Mg3PAs (Pmm2) (under biaxial strain of +2% in the (001) plane) was studied in GGA-PBEsol, where its lowest optical phonon frequency at Γ (imaginary shown as negative) equals 103.2 cm-1. Within PBE+D3, gallium mononitride (P-6m2) is found to have an enthalpy of formation of 0.36 eV atom⁻¹. Experiment gives GaN (P63mc) a formation enthalpy of -160 kJ/mol. TiZrS4 (P-4m2) (P = 12 GPa) was studied in HSE06+D3(BJ), where its computed band gap equals 0.65 eV. Within CHGNet 0.3.0+D3(BJ) (machine-learned potential), ScAuI4 (C2/m) (P = 3 GPa) (remark: doubtful: it relaxed to a cell whose proportions differ from the given one's by over 8%) is found to have a V/N of 29.8 Å^3/atom. NbVTaCN2 (Amm2) (under biaxial strain of +1.5% in the (010) plane) was studied in LDA, where its computed band gap equals 0.00 eV. Within PBE+D3(BJ), Al4PSbAs2 (I-4) (under biaxial strain of +0.8% in the (001) plane) is found to have a computed band gap of 1.07 eV. Within PET-OMAD-S+D3(BJ) (machine-learned potential), Ga4InP5 (I-4m2) is found to have a V/N of 20.5 Å^3/atom. Within LDA, hexagonal lanthanum oxysulphide is found to have a computed band gap of 2.79 eV. Within Buckingham (force field), titanium(IV) oxide-II (uniaxially strained by -0.5% along [001]) is found to have a lowest optical phonon frequency at Γ (imaginary shown as negative) of 220.6 cm-1. Within PBEsol+D3, a sheet of GeSnI4 (+1.5% biaxial strain in its plane) is found to have an electron effective mass m* of 0.26 mₑ. ZnCuCl4 (P-4m2) (under biaxial strain of -1.5% in the (001) plane) was studied in PBE+D3(BJ), where its cell parameter a equals 3.585 angstrom, its unit-cell edge length c equals 10.80 angstrom, its density ρ equals 3.240 g cm⁻³, its average distance from each atom to its closest neighbor equals 2.261 angstrom, its shortest Cu–X distance (X in the first shell) equals 2.243 angstrom and its longest center-to-vertex distance in the Cu coordination polyhedron equals 2.243 angstrom. Within GGA-PBE, Se (P3121) (remark: doubtful: it relaxed to a cell whose proportions differ from the given one's by over 8%) is found to have a V/N of 29.6 Å^3/atom. Measurements on Se (P3121) find a volume of 27.26 Å³/atom (diffraction). Within GW (G0W0@PBE), MoSnS4 (P-6m2) (uniaxially strained by +4.5% along [0001]) is found to have a computed band gap of 0.53 eV. Within r²SCAN, Na2SrGeS4 (I-42m) (-3% uniaxial strain along [001]) is found to have a ΔE vs. the undeformed cell of 3.887 meV atom⁻¹ and an axial stress under uniaxial loading (tensile positive) of -1.713 GPa. Within GGA-PBEsol, NiPtSi2 (Pmc21) (P = 15 GPa) is found to have a V/N of 12.5 Å^3/atom. orthorhombic perovskite GaYO3 was studied in MACE-MPA-0 (machine-learned potential), where its lowest optical phonon frequency at Γ (imaginary shown as negative) equals 103.3 cm-1. Within GGA-PBE, HfTiSi2 (Pmmm) is found to have a V/N of 16.1 Å^3/atom. Within GGA-PBE, ZrTaC2 (R-3m) (+2% uniaxial strain along [0001], other dimensions held) is found to have a density of states within about 0.2 eV of the Fermi energy of 0.284 states/eV per atom and a mean Fermi velocity ⟨vF⟩ of 7.337 10⁵ m/s. Within HSE06@PBE, GeSi5N8 (Pm) (-2.4% (010) biaxial strain, out-of-plane dimension fixed) is found to have a computed minimum direct band gap of 5.890 eV. Within GGA-PBEsol, ZrTa4C5 (C2/m) is found to have a computed band gap of 0.00 eV. ScInO3 (P63/mmc) (keeping the InAlO3 lattice) was studied in GGA-PBE, where its average distance from each atom to its closest neighbor equals 1.994 angstrom and its ⟨dNN⟩ (Sc site, 5-fold coordination) equals 1.945 angstrom. CoFe (R-3m) was studied in PET-OMat-S (machine-learned potential), where its V/N equals 11.3 Å^3/atom. Experiment gives CoFe (Pm-3m) a volume of 11.66 Å³/atom (diffraction). Within r²SCAN+D3(BJ), stannic sulfide (Imma) (remark: doubtful: it includes the strain energy of another functional's geometry) is found to have a relative energy E_rel (reference: I4/m structure) of 74.15 meV atom⁻¹. Within GGA-PBEsol, Lu2SbBi (R-3m) is found to have a V/N of 27.9 Å^3/atom. Within GGA-PBE, NbZrHf2O8 (Pmm2) (under biaxial strain of -1% in the (001) plane) is found to have a V/N of 11.0 Å^3/atom. Within GGA-PBEsol, Fe4SbAs (P4mm) (under biaxial strain of -1.2% in the (110) plane) is found to have a V/N of 13.4 Å^3/atom. Within GGA-PBEsol, InSc2P3 (P-6m2) (keeping the Sc2GaP3 lattice) is found to have a computed band gap of 0.00 eV. zinc-blende ZnS was studied in PET-MAD-S 1.6 (machine-learned potential), where its V/N equals 19.6 Å^3/atom. In the lab, it shows a volume of 20.51 Å³/atom (diffraction). AlGa3Mn4 (Pmmm) (keeping the Ti4Ga3Al lattice) was studied in rev-vdW-DF2, where its net spin moment equals 1.36 μ_B/atom. LaLuO3 (P3m1) (-0.8% uniaxial strain along [0001]) was studied in HSE06@PBE, where its computed minimum direct band gap equals 6.109 eV. When unstrained LaLuO3 (perovskite, Pnma) is measured, the optical gap is 5.6 eV. Within HSE06@PBE, InAl3P4 (P-43m) (+1% (001) biaxial strain, out-of-plane dimension fixed) is found to have a computed band gap of 2.37 eV. WNb3C2 (Cm) (uniaxially strained by +1% along [001]) was studied in GGA-PBEsol, where its density of states within about 0.2 eV of the Fermi energy equals 0.386 states/eV per atom, its ΔE vs. the undeformed cell equals 1.530 meV atom⁻¹ and its axial stress under uniaxial loading (tensile positive) equals 3.904 GPa.